Computed values

crystal; space group; system; functional; remark; result; measured
Sc2O2S; P63/mmc; +1% uniaxial strain along [1-100]; GGA-PBE; -; hole mass (harmonic mean over directions) 0.843 m_e; -
orthorhombic AgW2; No. 69; +0.75% uniaxial strain along [100]; GGA-PBE; -; "density of states within about 0.2 eV of the Fermi level 0.721 states/eV per atom; mean Fermi velocity 5.041 10⁵ m/s; energy relative to the unstrained cell 0.408 meV/atom; uniaxial stress, positive in tension 1.315 GPa"; -
Fe3Co2Ni; Cmmm; +3% biaxial strain in the (001) plane; WC; -; net magnetic moment 2.1 μB per atom; -
tetragonal Al4CuMn; No. 97; -; optB88-vdW; -; "density of states within about 0.2 eV of the Fermi level 0.396 states/eV per atom; spin polarisation near the Fermi level 42.31 %; largest spin moment on one atom 1.149 μB"; -
HfZrS4; P-3m1; +4.5% biaxial strain in the (0001) plane, other dimensions held; r2SCAN+rVV10; -; "energy relative to the unstrained cell 45.65 meV/atom; mean in-plane stress, positive in tension 6.700 GPa"; -
InSe; -; sheet; GGA-PBE; -; mean in-plane Young's modulus of the sheet 47.13 N/m; -
monoclinic Pt2IrPd3Ge3; No. 6; -; r²SCAN; -; volume 15 Å³ per atom; -
Cu; Fm-3m; at 3 GPa; GGA-PBEsol; -; "density of states within about 0.2 eV of the Fermi level 0.293 states/eV per atom; mean Fermi velocity 11.03 10⁵ m/s; Drude plasma energy (mean over directions) 9.192 eV; resistivity times mean free path, ρλ (mean over directions) 6.462 10⁻¹⁶ Ω m²"; Cu (Fm-3m) at ambient pressure: plasma energy 8.4 eV (300 K, infrared Drude fit)
Ca2HfPbO6; P4/mmm; on the lattice of Ca2TiPbO6; GGA-PBEsol; -; mean electron effective mass 0.26 electron masses; -
Si6C5Ge; P3m1; -; r2SCAN+rVV10; -; formation energy -0.1 eV per atom; -
HfSSe; P3m1; +1% biaxial strain in the (0001) plane; MACE-MPA-0+D3(BJ) (machine-learned potential); -; "energy relative to the unstrained cell 2.113 meV/atom; mean in-plane stress, positive in tension 1.458 GPa"; -
cubic AgCl; No. 221; -; PBE+D3(BJ); -; "mean electronic relative permittivity 6.021; long-wavelength refractive index (mean over directions) 2.454; birefringence (extraordinary less ordinary index) 0.000"; AgCl (Fm-3m): electronic permittivity 4, refractive index 1.98 (approximate, over main infrared transmission range)
orthorhombic SnTiBa2O6; No. 25; -; r²SCAN; -; "lattice constant a 4.068 Å; lattice constant b 8.096 Å; lattice constant c 4.121 Å; density 6.573 g/cm³; mean distance to the nearest neighbour 2.140 Å; shortest distance from Ti to its first shell of neighbours 1.841 Å"; -
tetragonal Al2BiLaO6; No. 132; -2% biaxial strain in the (001) plane; GGA-PBEsol; -; "hole mass (harmonic mean over directions) 0.614 m_e; energy relative to the unstrained cell 10.16 meV/atom; mean in-plane stress, positive in tension -7.543 GPa"; -
rhombohedral NaAsNF; No. 160; -; GGA-PBEsol; -; calculated smallest direct gap 2.130 eV; -
PbCd6HgSe8; Pm; +1% biaxial strain in the (001) plane; GGA-PBEsol; -; "lattice constant a 7.595 Å; lattice constant b 4.384 Å; lattice constant c 14.30 Å; density 5.979 g/cm³; mean distance to the nearest neighbour 2.661 Å; shortest distance from Se to its first shell of neighbours 2.635 Å"; -
cubic NiPtSi; No. 216; -; GGA-PBEsol; -; lowest optical phonon at the zone centre (negative if imaginary) 190.3 cm⁻¹; -
Ag3Sb; Pmmn; -; PET-OMAD-S (machine-learned potential); -; volume 19 Å³ per atom; volume 19.03 Å³/atom (diffraction)
trigonal Mo2Ta; No. 164; -; GGA-PBEsol; -; "elastic constant C13 201.4 GPa; elastic constant C33 357.8 GPa; elastic constant C44 124.4 GPa; Poisson's ratio (Hill average) 0.317; longitudinal speed of sound in a polycrystal 5.573 km/s; transverse speed of sound in a polycrystal 2.884 km/s"; -
Bi2WO6; Cmce; -; r²SCAN; -; "lattice constant a 5.390 Å; lattice constant b 16.77 Å; lattice constant c 5.396 Å; density 9.504 g/cm³; mean distance to the nearest neighbour 2.049 Å"; Bi2WO6 (Pca21): density 9.5 g/cm³
hexagonal Ti3B2Si; No. 194; -1.6% biaxial strain in the (0001) plane; CHGNet 0.3.0 (machine-learned potential); -; "energy relative to the unstrained cell 3.836 meV/atom; mean in-plane stress, positive in tension -2.630 GPa"; -
Cs2YAsSe; P-6m2; +2.4% uniaxial strain along [11-20]; GGA-PBEsol; -; volume 43 Å³ per atom; -
monoclinic PtSnS4; No. 10; -; PBE+D3(BJ); -; "shortest distance from Sn to its first shell of neighbours 2.553 Å; longest distance from Sn to its first shell of neighbours 2.580 Å"; -
hexagonal TiSrO3; No. 194; -; SCAN; doubtful: it includes the strain energy of another functional's geometry; formation energy -3.5 eV per atom; TiSrO3 (Pm-3m): formation enthalpy -1672.4 kJ/mol (298 K)
trigonal Ga6P5As; No. 156; -; vdW-DF-C09; -; formation energy -0.4 eV per atom; -
tetragonal perovskite ZrSrO3; -; -1.6% uniaxial strain along [001]; GGA-PBE; -; volume 14 Å³ per atom; unstrained ZrSrO3 (Pnma): volume 13.79 Å³/atom (diffraction)
tetragonal Ag2KBN2; No. 139; -; WC; doubtful; density of states within about 0.2 eV of the Fermi level 0.083 states/eV per atom; -
cubic YCl; No. 221; -; DFT-LDA; -; volume 19 Å³ per atom; -
tetragonal Ru5W2Ta3; No. 123; -; GGA-PBEsol; -; volume 15 Å³ per atom; -
orthorhombic Ti3TaSi2Ge2; No. 47; -; MACE-MPA-0 (machine-learned potential); -; lowest optical phonon at the zone centre (negative if imaginary) 20.91 cm⁻¹; -
L12 Fe3Ga; Pm-3m; -; PET-OMat-S (machine-learned potential); -; lowest optical phonon at the zone centre (negative if imaginary) 180.9 cm⁻¹; -
cubic V4InAuSe8; No. 216; -; MACE-MPA-0 (machine-learned potential); -; bulk modulus 66 GPa; -